CuFeBaH6 in F-43m, cubic by r²SCAN → mean atomic volume 11.3 A^3/atom
BaB2O2F4 in C2, monoclinic by HSE06 → formation energy per atom -3.20 eV per atom
Os7Sc4Si6 in Im-3m, cubic by r²SCAN → net magnetic moment μ 0.06 μ_B/atom
Rh2Na2F13 in P1, triclinic by r²SCAN → mean atomic volume 14.7 A^3/atom
CoSeO4·H2O in C2/c by r2SCAN+U → mean atomic volume 10.7 A^3/atom
Fe7Ni12O24 in C2/m, monoclinic by derived from a Pourbaix diagram (r2SCAN+U, with tabulated energies of ions and oxides) → worst-case Pourbaix instability ΔG_pbx normalised per nickel atom (pH = 14, E = 0.6 to 1.5 V) 0.29 eV
CoMn2O6H in P21, monoclinic, pH: 13 by a Pourbaix diagram (r2SCAN+rVV10, with tabulated energies of ions and oxides) → ΔG_pbx (pH 13, 1.23 V) 0.01 eV per atom, mole fraction of constituent elements other than O and H leached or evolved as gas at 1.23 V, pH 13 0.0 %, volume ratio of oxygen-containing solid products to the parent phase at pH 13 and 1.23 V 1.0
Mg2CaSrSi2 in Pmn21, orthorhombic by r²SCAN → formation energy per atom -0.48 eV per atom
N2S6Cl4O6 in P-1, triclinic by r2SCAN+D4 → mean atomic volume 20.2 A^3/atom
ZrCeSr2O6 in P21/c, monoclinic by r2SCAN+U → mean atomic volume 14.9 A^3/atom
Ba(OH)F·H2O in Cm, monoclinic by r2SCAN+rVV10 → mean atomic volume 10.6 A^3/atom
GaCo4CuSe6 in C222, orthorhombic by r²SCAN → net magnetic moment μ 0.00 μ_B/atom